{"compound": "InGaPAs(010) slab", "space_group": "Cm", "system": "thickness t = 10.2 Å", "method": "HSE06@PBE", "calculated smallest direct gap [eV]": 1.767}
{"compound": "Y₂O₃(0001) slab", "space_group": "R3̄c", "system": "thickness t = 10.0 Å", "method": "PBEsol", "calculated smallest direct gap [eV]": 2.590, "experimental value": "bulk Y2O3 (Ia-3): band gap = 5.6 eV (approximate)"}
{"compound": "orthorhombic GeS", "space_group": "Pnma", "system": "sheet, 1 layer", "method": "PBE0@PBE", "calculated smallest direct gap [eV]": 3.175, "experimental value": "bulk GeS (Pnma): smallest direct gap = 1.6 eV (single crystal, room-temperature absorption)"}
{"compound": "Ge(001) slab", "space_group": "P4₃2₁2", "system": "H-terminated 8.9 Å slab", "method": "HSE06", "calculated smallest direct gap [eV]": 1.939}
{"compound": "beta-Si₃N₄(0001) slab", "system": "thickness t = 7.2 Å", "method": "PBEsol+D3(BJ)", "calculated smallest direct gap [eV]": 1.817, "experimental value": "bulk Si3N4 (cubic spinel, Fd-3m): band gap = 4.8 eV (powder, soft X-ray absorption and emission spectroscopy)"}
{"compound": "GeSb₂SeTe₃", "space_group": "R3m", "method": "r2SCAN+rVV10", "calculated smallest direct gap [eV]": 0.388}
{"compound": "rhombohedral GeTe(112̄0) slab", "system": "thickness t = 12.5 Å", "method": "r²SCAN", "calculated smallest direct gap [eV]": 0.711}
{"compound": "CsYHgSe₃(110) slab", "space_group": "Cmcm", "system": "thickness t = 4.1 Å", "method": "HSE06@PBE", "calculated smallest direct gap [eV]": 2.931, "experimental value": "bulk CsYHgSe3 (Cmcm): band gap = 2.54 eV (single crystal, (001) face, single-crystal optical absorption)"}
{"compound": "alpha-GeSe", "system": "sheet, 4 ML", "method": "rev-vdW-DF2", "calculated smallest direct gap [eV]": 0.934, "experimental value": "GeSe (Pnma): smallest direct gap = 1.52 eV (nanostructure, 4 layers, diffuse reflectance)"}
{"compound": "HfSiO₄(010) slab", "space_group": "Cmmm", "system": "thickness t = 6.5 Å", "method": "r2SCAN+D3(BJ)-ATM", "calculated smallest direct gap [eV]": 2.654}
{"compound": "Ga₂PAs(100) slab", "space_group": "Pmn2₁", "system": "thickness t = 7.9 Å", "method": "HSE06@PBE", "calculated smallest direct gap [eV]": 1.789, "experimental value": "GaP0.5As0.5 (alloy, F-43m): smallest direct gap = 2.04 eV (polycrystal, 1e+17 carriers per cm³, 300 K, electroreflectance)"}
{"compound": "GaAl₃S₆(010) slab", "space_group": "Cm", "system": "thickness t = 3.6 Å", "method": "PBEsol", "remark": "doubtful", "calculated smallest direct gap [eV]": 1.618}
{"compound": "Al2NP", "space_group": "R3m", "system": "(11-20) surface, 10.3 Å film", "method": "PBE+D3", "calculated smallest direct gap [eV]": 0.805}
{"compound": "Cs₂AgGaCl₆", "space_group": "P3̄m1", "method": "PBE", "calculated smallest direct gap [eV]": 2.305}
{"compound": "KCO2", "space_group": "Pbam", "method": "PBEsol", "calculated smallest direct gap [eV]": 2.711}
{"compound": "low quartz (SiO₂)", "system": "(0001) slab, thickness t = 7.3 Å", "method": "HSE06@PBE", "calculated smallest direct gap [eV]": 5.582, "experimental value": "bulk SiO2 (P42/mnm): optical gap = 8.75 eV (single crystal, 290 K, optical absorption threshold)"}
{"compound": "SnGeO₄(100) slab", "space_group": "I4̄m2", "system": "thickness t = 3.9 Å", "method": "r²SCAN", "calculated smallest direct gap [eV]": 2.920}
{"compound": "wurtzite CdTe", "space_group": "P63mc", "system": "(10-10) surface, 4.0 Å film", "method": "HSE06@PBE", "calculated smallest direct gap [eV]": 2.470, "experimental value": "CdTe (P63mc): band gap = 1.47 eV (film, UV-Vis absorption)"}
{"compound": "CdTeMoO6", "space_group": "P-421m", "system": "sheet, 2 layers", "method": "HSE06@PBE", "calculated smallest direct gap [eV]": 4.655, "experimental value": "bulk CdTeMoO6 (tetragonal, P-421m): band gap = 3.59 eV"}
{"compound": "HfO₂(001) slab", "space_group": "Pbca", "system": "thickness t = 5.0 Å", "method": "HSE06@PBE", "calculated smallest direct gap [eV]": 5.048, "experimental value": "bulk HfO2 (phase not stated): smallest direct gap = 5.9 eV"}
{"compound": "In₂PSb(112̄0) slab", "space_group": "R3m", "system": "thickness t = 6.6 Å", "method": "PBEsol", "calculated smallest direct gap [eV]": 0.540}
{"compound": "TaVO₅(010) slab", "space_group": "P2₁/m", "system": "thickness t = 5.6 Å", "method": "PBE", "calculated smallest direct gap [eV]": 2.178}
{"compound": "GeSiO₄(010) slab", "space_group": "P2₁/c", "system": "thickness t = 8.7 Å", "method": "HSE06@PBE", "calculated smallest direct gap [eV]": 4.611}
{"compound": "Sr₂MgB₂S₆(100) slab", "space_group": "C2/m", "system": "thickness t = 4.8 Å", "method": "PBEsol", "calculated smallest direct gap [eV]": 1.990}